DFT results

Q: What does GW (G0W0@PBE) give for GaInN2 (space group P-4m2) (uniaxially strained by +1.5% along [001])?
A: The calculated direct band gap is 0.841 eV.
Experimentally, In0.5Ga0.5N (alloy, wurtzite, P63mc) has a band gap of 1.75 eV (film, 295 K, optical absorption).

Task: estimate the mBJ result for HfGeSiN4 (space group Cm).
Answer: calculated direct band gap 1.567 eV

Q: What does DFT (r2SCAN) give for HgZn7Te8 (space group Pm) (+1.5% biaxial strain in the (010) plane)?
A: The calculated direct band gap is 1.082 eV.

Q: What does r²SCAN+rVV10 give for Hf3GeO8 (space group Pmmm)?
A: The calculated direct band gap is 2.224 eV.